Computed values

[PET-OMat-S (machine-learned potential)] cubic VCsN2 (space group Fd-3m): atomic volume = 19 Å³/atom
[SCAN+rVV10] AlNbO4 (space group Cmmm), -1.5% uniaxial strain along [100]: E_strain = 4.786 meV per atom, uniaxial stress (tension positive) = -9.644 GPa
[PET-OMat-S (machine-learned potential)] orthorhombic Pd2NiTi3Ge3 (space group Amm2): Voigt–Reuss–Hill shear modulus = 57.09 GPa, modulus of elasticity (Hill average) = 151.9 GPa, frequency of the highest optical mode at Γ in the computed cell = 264.0 cm⁻¹, alloy formation enthalpy from the P-62m parent compounds TiPdGe and TiNiGe = 0.040 meV per atom, ν_VRH = 0.331, longitudinal sound speed in the polycrystalline material = 5.423 km s⁻¹
[DFT-PBEsol] Sr4TeSe3 (space group R-3m): atomic volume = 31 Å³/atom
[DFT-PBEsol] tetragonal In2BP3 (space group I-4m2): calculated direct band gap = 0.274 eV
[DFT-PBEsol] cubic CuZnSi (space group F-43m): Debye characteristic temperature from elastic data = 327.2 K
[non-SCC DFTB (tight binding)] beta-cristobalite SiO2 (space group I-42d): atomic volume = 14 Å³/atom [experiment: SiO2 (P3221): volume = 12.56 Å³/atom (diffraction)]
[DFT (LDA)] tetragonal Ga2CS (space group P-4m2): effective mass of electrons = 0.27 m_0
[DFT-r2SCAN] trigonal SnCd5S5Te (space group P3m1), in the unit cell of Pb5SnS5Te (remark: without LO-TO splitting): ω_max(Γ) = 280 cm⁻¹
[SG4] rhombohedral SrBaTe2 (space group R-3m), uniaxial strain ε = -1.5% along [11-20] (remark: without LO-TO splitting): ω_max(Γ) = 136 cm⁻¹
[DFT-PBEsol] hexagonal AlTaZrC (space group P-6m2): intrinsic resistivity at 300 K = 35 micro-ohm cm
[DFT-r2SCAN] tetragonal Zn4MgSe2Te3 (space group I-4m2), under uniaxial strain of +2.4% in the [001] direction, other dimensions fixed: E_strain = 3.364 meV per atom, uniaxial stress (tension positive) = 1.651 GPa
[PET-OMAD-S (machine-learned potential)] rhombohedral PtPdTiTe3Se3 (space group R3) (remark: doubtful: it includes the strain energy of another functional's geometry): formation enthalpy = -0.5 eV per atom
[AM05] tetragonal Al2PAs (space group P-4m2): atomic volume = 22 Å³/atom
[rigid-ion Morse (force field)] orthorhombic TiZrGe2O8 (space group Immm), under an applied pressure of 2.5 GPa: softest optical mode frequency at q = 0 (negative if unstable) = 170.0 cm⁻¹
[SevenNet-l3i5 (machine-learned potential)] rhombohedral GeSn9 (space group R3m), (0001) biaxial strain, ε = -1.5%: softest optical mode frequency at q = 0 (negative if unstable) = 17.33 cm⁻¹